[rev-vdW-DF2] Cu2WTe4 in I-42m: magnetization M = 0.00 μB/atom
[DFT-r2SCAN] Ni3CuGe4 in Pm: magnetization M = 0.00 μB/atom
[DFT-r2SCAN] Fe2(TeO3)3 in Pnma: magnetization M = 0.00 μB/atom
[DFT-PBEsol] Na2Ti5O11 in C2/m: magnetization M = 0.00 μB/atom
[DFT-r2SCAN] Co2GaGeSb in P3m1: magnetization M = 0.00 μB/atom
[r²SCAN+U] pyrochlore Lu2V2O7 in Fd-3m: magnetization M = 0.18 μB/atom [measured: net moment 0.176 μB/atom (at 5 K, by magnetisation measurements, on a polycrystal)]
[DFT-r2SCAN] BaLa4Dy4Ru6 in P4/mmm (remark: 4f moments left out; the magnetic order is undecided): magnetization M = 0.00 μB/atom
[DFT-HSE06] Sr2HfO4 in Pbam: magnetization M = 0.00 μB/atom
[DFT-HSE06] CsAgHfS3 in P2_1/m: magnetization M = 0.00 μB/atom
[DFT-r2SCAN] Ti3C2As in P6_3/mmc: magnetization M = 0.00 μB/atom
[DFT-r2SCAN] Sc3CoGa2 in P4/mmm: magnetization M = 0.00 μB/atom
[r²SCAN+D3] Ti2Sb3S4 in P-1: magnetization M = 0.00 μB/atom